Computed values

GeSi8C (Imm2), P substituting for Si (site 5 of 8), 1 in 40 by r2SCAN => density of states within about 0.4 eV of the Fermi level 0.126 states/eV per atom
V₃SnO₈ (P2, No. 3), substitutional tantalum on the vanadium site (site 2 of 3), 1 in 6 by HSE06 => density of states within about 0.4 eV of the Fermi level 0.003 states/eV per atom, net spin moment of the cell 6 μB, largest spin moment on one atom 1.578 μB
Mo4ReS5Se5 (P1) by LDA => density of states within about 0.4 eV of the Fermi level 0.435 states/eV per atom, largest spin moment on one atom 0.001 μB
Ba₂NiN₂ (I4/mmm, No. 139), (001) facet, 18.9 Å film by HSE06 => electron affinity 0.90 eV
Ba2PI (R-3m) by vdW-DF-C09 => mean electron mass 0.50 electron masses
Ti₅Sn₄ (P6₃/mcm, No. 193), neutral vacant tin site (9-fold site), 36-atom cell, Ti-rich by r2SCAN+SOC (remark: doubtful: it includes the strain energy of another functional's geometry) => defect formation energy 2.77 eV
Hf₃ZrC₄ (P4/mmm, No. 123), neutral vacant carbon site (next to 5 Hf and 1 Zr), 32-atom cell, from the pure elements by PBEsol => defect formation energy 1.41 eV
Co₃CuAl₂ (P4mm, No. 99), neutral vacant aluminum site (next to 4 Al, 6 Co and 4 Cu), 24-atom cell by HISS (remark: doubtful: the run may have ended in a false, metastable or unconverged electronic or spin state) => density of states within about 0.4 eV of the Fermi level 0.254 states/eV per atom, spin polarisation near the Fermi level -13.65 %, net spin moment of the cell 19.79 μB
Mg₂Pb₃Se₃S₂ (Imm2, No. 44) by HSE06 => median energy of the optical transitions 3.923 eV
Nb₈Pd (Fmmm, No. 69), (001) facet, 20.6 Å film by HSE06 => density of states within about 0.2 eV of the Fermi level 0.825 states/eV per atom
tiemannite (HgSe) by r2SCAN+SOC => calculated gap between filled and empty levels 0.000 eV
TaRhCu₂Ni₂ (Imm2, No. 44) by rMS-RPBEl => volume 12.2 Å³ per atom
MgP₂ (Pna2₁, No. 33) by HSE06 => calculated widest gap near the Fermi level 2.040 eV, calculated gap between filled and empty levels 2.040 eV
Al2TeSe4 (I4/m), neutral Se-on-Te antisite, 28-atom cell by r2SCAN => mean outward shift of the defect site's first shell of neighbours -0.145 Å, largest shift of a host atom 0.145 Å
B31 NiSi by PET-OMat-S (machine-learned potential) => bulk modulus 164 GPa [experiment: bulk modulus = 165 GPa (powder, 300 K, synchrotron X-ray diffraction in a diamond anvil cell)]
W₂Mo₉ (C2/m, No. 12), (100) facet, 9.6 Å film by LDA => density of states within about 0.2 eV of the Fermi level 0.854 states/eV per atom